Computed values

Crystal  Space group  Case  Theory  Average volume per atom [Å3/atom]  experiment
tristrontium dinitride  Ia-3  -  r2SCAN+rVV10  23  -
ordered W0.125Mo0.875Br2Cl  Cm  -  r2SCAN+U+rVV10  29  -
CdBeSe2  I-42d  -  r2SCAN+rVV10  22  -
perovskite lutetium nickelate  Pnma  -  DFT (r2SCAN)  10  LuNiO3 (P21/c): volume 10.31 Å³/atom (diffraction)
PuCoSi2  P21/m  -  DFT (r2SCAN)  16  -
Sc2ZnN  P63/mmc  -  r2SCAN+rVV10  16  -
AgAuF4  I4/mcm  -  PBE0  16  volume 15.12 Å³/atom (diffraction)
lithium iron arsenide  P4/nmm  -  DFT (r2SCAN)  16  volume 14.94 Å³/atom (100 K, diffraction)
Ba2MgBr6  P21/c  -  r2SCAN+rVV10  32  -
orthorhombic CrVO4  Cmcm  -  r2SCAN+U+rVV10  11  volume 11.38 Å³/atom (diffraction)
Bi4SnS7  P-3m1  -  HSE06+D3  25  -
SrPt2Zn4  P42/mnm  -  DFT (r2SCAN)  18  -
ZnIn2GeN4  I-42m  -  r2SCAN+rVV10  13  -
Ba15SrHf4Ti12O48  R3m  -  hybrid DFT (HSE06)  13  -
ZrTi4N6  Cmcm  -  DFT-PBEsol  10  -
CuBe2GaTe4  I-42m  -  DFT (r2SCAN)  25  -
Zr5Sb3P  P63/mcm  -  DFT (r2SCAN)  21  -
Ti3Ge2  P4/mbm  no spin  DFT (r2SCAN)  16  -
ordered CuTe0.75Se0.25  Pmm2  -  DFT (r2SCAN)  23  -
mullite-type YMn2O5  -  -  DFT (r2SCAN)  11  -
TiMnAs  P-62m  -  r2SCAN+rVV10  15  -
CdGaSbTe  I212121  -  r2SCAN+rVV10  31  -
Li5Sr2Pd5  Pmmm  -  MS2  18  -
rocksaline MgMoN2  -  -  hybrid DFT (HSE06)  10  volume 9.68 Å³/atom (298 K, diffraction)